Task: estimate the r²SCAN result for EuPtAl₂ (No. 63).
Answer: DOS within ~0.2 eV of E_F 1.211 states/eV per atom, spin polarization ratio near the Fermi energy 67.90 % and maximum local spin moment 6.481 μ_B

Q: What does r²SCAN give for RuCo₃Ni₃ (No. 160) ((0001) plane strained biaxially by +2.25%, remaining dimensions unchanged)?
A: The average nearest-neighbor distance is 2.501 angstrom, the shortest Ni–neighbor distance in the first coordination shell is 2.483 angstrom and the maximum first-shell bond length around nickel is 2.584 angstrom.

Task: estimate the MACE-MPA-0+D3(BJ) (machine-learned potential) result for C28H18N2O2 (P21/c) (at 3 GPa) (remark: doubtful: it relaxed to a cell whose proportions differ from the given one's by over 8%; without LO-TO splitting).
Answer: maximum zone-center phonon frequency (no LO-TO splitting) 3259 cm-1
When C28H18N2O2 (P21/c) at ambient pressure is measured, the highest zone-centre phonon is 3376 cm⁻¹ (powder, infrared absorption in KBr).

Task: estimate the mBEEF result for Al₃BNP₃ (No. 8) ((010) plane strained biaxially by +2%, remaining dimensions unchanged).
Answer: absorption edge at α = 10 μm⁻¹ 2.872 eV, reflectance at 589 nm 26.93 %, n at 589 nm 3.152, Im(ñ) at 589 nm 0.120, n at 193 nm 2.171 and Im(ñ) at 193 nm 2.615

Task: estimate the PET-OMat-S (machine-learned potential) result for CrAg₃ (No. 221) (remark: without LO-TO splitting).
Answer: maximum zone-center phonon frequency (no LO-TO splitting) 178 cm-1

Q: What does N12-SX give for ordered Hf₀.₇₅Zr₀.₂₅Se₀.₇₅Te₁.₂₅ (No. 156) (under an applied pressure of 3 GPa)?
A: The calculated bandgap energy is 0.00 eV.

Task: estimate the r²SCAN0 result for C₇H₅P (No. 7) (uniaxial strain ∥ [010]: +0.5%) (remark: doubtful: the cell may not be fully relaxed).
Answer: calculated bandgap energy 4.62 eV

Task: estimate the DD-RSH-CAM result for Al₅InP₂As₄ (No. 156).
Answer: absorption edge at α = 10 μm⁻¹ 3.213 eV, reflectance at 589 nm 27.38 %, n at 589 nm 3.195, Im(ñ) at 589 nm 0.032, n at 193 nm 1.650 and Im(ñ) at 193 nm 2.947

Task: estimate the GGA-PBEsol result for NbMo₃CN₃ (No. 156) (ε_biax = +1.6% in the (0001) plane).
Answer: DOS within ~0.2 eV of E_F 0.347 states/eV per atom, E_strained − E_unstrained 10.31 meV per atom and mean biaxial stress (tension positive) 10.37 GPa

Task: estimate the rVV10 result for C₁₀H₇Sb₃ (No. 2).
Answer: lowest zone-center optical phonon frequency (negative if imaginary) 22.34 cm-1

Q: What does r²SCAN+rVV10 give for TaPdTe4 (Cm) (+1% biaxial strain in the (100) plane)?
A: The a-axis lattice constant is 14.02 angstrom, the b lattice parameter is 3.856 angstrom, the length of lattice vector c is 6.552 angstrom, the D_calc is 8.218 g cm⁻³, the average nearest-neighbor distance is 2.707 angstrom and the shortest Pd–neighbor distance in the first coordination shell is 2.710 angstrom.

Task: estimate the rVV10 result for CH₄N₂Te (No. 14).
Answer: V/N 14.5 Å³/atom

Q: What does GGA-PBEsol give for Ga3In2 (R-3m)?
A: The DOS within ~0.2 eV of E_F is 0.391 states/eV per atom, the elastic stiffness c11 is 63.98 GPa, the elastic stiffness c12 is 46.18 GPa, the elastic stiffness c13 is 43.44 GPa, the elastic stiffness c33 is 41.88 GPa and the elastic stiffness c44 is 14.38 GPa.

Task: estimate the MACE-MPA-0+D3(BJ) (machine-learned potential) result for LiHg₂InS₄ (No. 31).
Answer: V/N 24.0 Å³/atom

Task: estimate the PET-MAD-S 1.6 (machine-learned potential) result for La₂GaTe (No. 63).
Answer: V/N 31.3 Å³/atom

Task: estimate the LDA result for LuCo₂Ni (No. 123) (remark: doubtful: it includes the strain energy of another functional's geometry).
Answer: heat of formation -0.06 eV/atom